Computed values

TiGaSb (Fdd2), (100) surface, 3.9 Å film / DFT (LDA) / workfunction: 4.5 eV
PdRbCsCl6 (F-43m) / MACE-MPA-0 (machine-learned potential) / bulk modulus B0: 9 GPa
carbon (R-3m), 2D slab, 3 layers / rev-vdW-DF2 (remark: doubtful) / workfunction: 4.5 eV [observed: C (graphene, P63/mmc): work function = 4.6 eV (monolayer)]
InCu2Ag3 (P-6m2), neutral point defect V_In, 24-atom cell / DFT-PBE / average outward displacement of the defect's nearest neighbors: -0.104 Å / maximum host-atom displacement: 0.801 Å
nickel oxide (R-3m), point defect Ga_Ni, 1 in 14 / DFT-PBEsol (remark: doubtful: the moment doesn't fit the electron count, so bands are partly filled on this k-mesh) / computed widest DOS gap near the Fermi level EF: 0.612 eV / computed occupied-unoccupied gap: 0.000 eV [observed: undoped NiO (R-3m): band gap = 3.5 eV (4 K, optical reflectivity)]
zinc-blende cadmium selenide (110), 6.5 Å film / PBE+D4 / VBM depth below vacuum: 5.6 eV [observed: CdSe (wurtzite, P63mc): ionisation energy = 6.62 eV ((110) face, photothreshold)]
ordered AlSe0.5S0.5, point defect Br_S in a sheet, 1 in 8 / DFT (LDA) (remark: doubtful) / workfunction: 4.0 eV
Sb2SSeTe (P2_1/m) / SevenNet-0 (machine-learned potential) / formation energy: -0.2 eV per atom
wurtzite AlSb (P63mc), (11-20) surface, 10.9 Å film / HSE06@PBE / computed direct gap Eg,dir: 1.881 eV [observed: bulk AlSb (zincblende, F-43m): smallest direct gap = 2.2 eV (300 K)]
Ti2ZrHfSi4 (P-1), point defect Ga_Si (next to 1 Hf, 2 Si, 4 Ti and 2 Zr), 1 in 16 / DFT-r2SCAN / lattice constant a: 5.155 Å / unit-cell parameter b: 6.776 Å / c-axis length: 7.415 Å / mean dopant-site bond length (CN = 9): 2.685 Å / atomic volume change ΔΩ/Ω0: 0.562 %
InScY2N4 (Cm) / DFT-PBE / bulk modulus B0: 158 GPa
NiRu5 (100) (Pmn2_1), 8.1 Å film / rVV10 / workfunction: 4.8 eV
β-silver telluride (010), 6.6 Å film / DFT-r2SCAN / VBM depth below vacuum: 5.0 eV
zircon-type hafnium silicate / GW (G0W0@PBE) / computed energy band gap: 7.7 eV [observed: HfSiO4 (amorphous): band gap = 6.0 eV]
Sr2Ca2Sb2O (Imm2), neutral Sr vacancy (10-fold site), 35-atom cell, from the pure elements / DFT-PBEsol / energy of formation: 4.0 eV
MnCrP2S6 (C2) / rev-vdW-DF2 / lattice constant a: 5.897 Å / unit-cell parameter b: 10.22 Å / c-axis length: 6.560 Å / volumetric mass density: 3.178 g/cm3 / average nearest-neighbor distance: 2.151 Å / conventional unit-cell parameter β: 107.2 °